Simulation summary

Mg2ZnO3 (space group Cc) | DFT (r2SCAN) | electronic dielectric constant: 3.21 | ionic contribution to the dielectric constant: 3.26 | real part of the refractive index: 1.79 | refractive index anisotropy (Δn): 0.008 | sub-bandgap reflectance: 0.081 | electronic polarisability: 7.19 Å³ per formula unit
monoclinic libethenite (Cu2(PO4)(OH)) | DFT (r2SCAN) (remark: without LO-TO splitting) | highest optical phonon frequency at Γ: 3622 cm⁻¹; vs measured: Cu2(PO4)(OH) (Pnnm): highest zone-centre phonon = 3470 cm⁻¹ (powder, FTIR transmission)